{"compound": "Li₂TiN₂", "space_group": "P3̄m1", "system": "(112̄0) face, 9.1 Å slab", "method": "HSE12s", "calculated band gap [eV]": 2.7}
{"compound": "LiCaGaN₂", "space_group": "P2₁/c", "method": "HSE06", "lattice constant a [Å]": 5.767, "lattice constant b [Å]": 6.909, "lattice constant c [Å]": 5.871, "experiment": "a = 5.79, b = 6.969, c = 5.895 Å (on the paper's own axes)"}
{"compound": "TaNb₃W₅", "space_group": "Imm2", "method": "r2SCAN", "density [g/cm³]": 15.24, "mean distance to the nearest neighbour [Å]": 2.758, "lattice constant a [Å]": 3.209, "lattice constant b [Å]": 9.676, "lattice constant c [Å]": 9.675, "mean distance from Nb to its 14 nearest neighbours [Å]": 2.987}
{"compound": "Fe2Co2Ni", "space_group": "I4mm", "method": "BEEF-vdW", "net moment [μB per atom]": 1.8}
{"compound": "LaYAgCu", "system": "(110)-oriented film, approximately 8 Å thick, with Zn on the outermost Ag sites", "method": "HSE12s", "calculated band gap [eV]": 0.0}
{"compound": "half-Heusler TiNiSi", "method": "PBEsol", "lattice constant a [Å]": 5.515, "density [g/cm³]": 5.331, "mean distance to the nearest neighbour [Å]": 2.388, "mean distance from Ti to its 4 nearest neighbours [Å]": 2.388}
{"compound": "NbCrN", "space_group": "P4/nmm", "method": "vdW-DF-cx", "remark": "doubtful: it includes the strain energy of another functional's geometry", "energy of formation [eV per atom]": -1.1}
{"compound": "InAlGaP₃", "space_group": "Cm", "method": "r2SCAN", "calculated band gap [eV]": 0.8}
{"compound": "Pt2PdGe", "space_group": "C2/m", "method": "r2SCAN", "density of states within about 0.4 eV of the Fermi level [states/eV per atom]": 0.292}
{"compound": "Y3Cu4Zn2", "space_group": "C2/m", "system": "(010) surface, 8.5 Å film", "method": "r²SCAN+rVV10", "density of states within about 0.2 eV of the Fermi level [states/eV per atom]": 0.644}
{"compound": "HgZnSSe", "space_group": "Pm", "system": "Sb substituting for Zn (site 1 of 3), 1 in 6", "method": "r2SCAN", "lattice constant a [Å]": 7.353, "lattice constant b [Å]": 4.096, "lattice constant c [Å]": 9.974, "mean distance from the doped site to its 4 nearest neighbours [Å]": 2.699, "change in volume per atom [%]": 3.371}
{"compound": "LaAg", "space_group": "Pnma", "method": "rMS-RPBEl", "calculated band gap [eV]": 0.0, "experiment": "LaAg (Pm-3m): band gap = 0 eV (a metal, no gap)"}